Sc2In2S in No. 166 by r2SCAN -> shear modulus 27 GPa, Young's modulus E 73 GPa
Sc3Fe3InGa8 in No. 221 by r2SCAN -> shear modulus 55 GPa, Young's modulus E 139 GPa
TbMg4O(BO3)3 (010) in No. 8 by r2SCAN (remark: from the mean of two faces 0.9 eV apart; a learned potential puts a cut that couldn't be used 0.34 J/m² lower; the crystal distorts in a learned potential; 4f levels left out) -> depth of the conduction band minimum below the vacuum level in semilocal DFT 2.26 eV, ionisation energy I at the semilocal level 7.10 eV
scheelite-type scandium vanadate by r2SCAN -> cell volume per atom 10.4 A^3/atom [observed: ScVO4 (I41/amd): volume 11.72 Å³/atom (diffraction)]
RbAg3Sb2 (201) in No. 12 by r2SCAN -> work function φ 3.41 eV
CoTiO3 (cobalt titanate) in No. 148 by r2SCAN -> magnetization M 0.00 μB per atom
DyTaO4 (dysprosium tantalate) in No. 15 by HSE06 (remark: 4f levels left out) -> calculated electronic band gap 5.71 eV
CuAs2O6 in No. 12 by HSE06 -> calculated electronic band gap 3.63 eV
Ba3MoO6 in No. 148 by r²SCAN+rVV10 -> density 5.51 g cm⁻³, decomposition energy (negative if stable) 78 meV per atom, energy of cohesion 5.76 eV atom⁻¹
AgMn6As7O24 in P21/m by r²SCAN+U -> K_0 81 GPa
ThAuAl2 (100) in No. 63 by r2SCAN -> surface energy γ 1.26 J m⁻²
Hf5ZrN5 in C2/m, interstitial F by r2SCAN (remark: with one N atom pushed out of its site) -> lattice volume expansion due to a single fluorine interstitial 4.1 Å^3